ordered Hg<sub>0.25</sub>Mg<sub>0.75</sub>Se<sub>0.75</sub>Te<sub>0.25</sub> in P3m1, no. 156; r²SCAN; formation enthalpy: -1.1 eV atom⁻¹
tetragonal strontium disilicide; PBEsol+SOC (remark: doubtful: it includes the strain energy of another functional's geometry); formation enthalpy: -0.4 eV atom⁻¹ [expt.: formation enthalpy = -120.9 kJ/mol, or -0.4177 eV/atom (298 K, Knudsen effusion mass spectrometry and weight loss)]
WSi4C5 in R3m; PET-OMAD-S (machine-learned potential); formation enthalpy: 0.0 eV atom⁻¹
TaMo<sub>3</sub>Se<sub>7</sub>Te in P3m1, no. 156; LDA (remark: doubtful: it includes the strain energy of another functional's geometry); formation enthalpy: -0.7 eV atom⁻¹
ordered Ta<sub>1.5</sub>Nb<sub>0.5</sub>Mo in I4/mmm, no. 139, ordered I4/mmm structure with 67% unlike-atom pairs; PET-OMAD-S (machine-learned potential); formation enthalpy: -0.1 eV atom⁻¹
Au<sub>2</sub>Ge in Fm-3m, no. 225; r²SCAN; formation enthalpy: 0.1 eV atom⁻¹
Hf<sub>5</sub>In<sub>2</sub>Sn in I4/mmm, no. 139; OFR2 (remark: doubtful: it includes the strain energy of another functional's geometry); formation enthalpy: -0.3 eV atom⁻¹
ordered PbSe<sub>0.5</sub>Te<sub>0.5</sub> in Cm, no. 8; HSE (remark: doubtful: it includes the strain energy of another functional's geometry); formation enthalpy: -0.5 eV atom⁻¹
Ni<sub>3</sub>PtAu<sub>2</sub>Cu<sub>9</sub> in Cm, no. 8; HSE (remark: doubtful: it includes the strain energy of another functional's geometry); formation enthalpy: 0.0 eV atom⁻¹
Cs<sub>2</sub>NaVI<sub>6</sub> in P-3m1, no. 164; LAK (remark: doubtful: it includes the strain energy of another functional's geometry); formation enthalpy: -1.4 eV atom⁻¹
SnReSSe<sub>3</sub> in Pm, no. 6; r²SCAN+rVV10; formation enthalpy: -0.3 eV atom⁻¹
chalcopyrite cadmium silicon diarsenide; vdW-DF-cx; formation enthalpy: -0.1 eV atom⁻¹ [expt.: formation enthalpy = -74.5 kJ/mol]
ZrInAl<sub>2</sub> in P4/mmm, no. 123; GGA-PBEsol; formation enthalpy: -0.4 eV atom⁻¹
MnIn<sub>2</sub> in P4/mmm, no. 123; optPBE-vdW; formation enthalpy: 0.1 eV atom⁻¹
ordered MnAl<sub>1.5</sub>Ga<sub>1.5</sub> in Cmm2, no. 35; r²SCAN (remark: doubtful: it includes the strain energy of another functional's geometry); formation enthalpy: -0.1 eV atom⁻¹
Ga7AlN4P4 in P3m1; GGA-PBEsol (remark: doubtful: it includes the strain energy of another functional's geometry); formation enthalpy: -0.3 eV atom⁻¹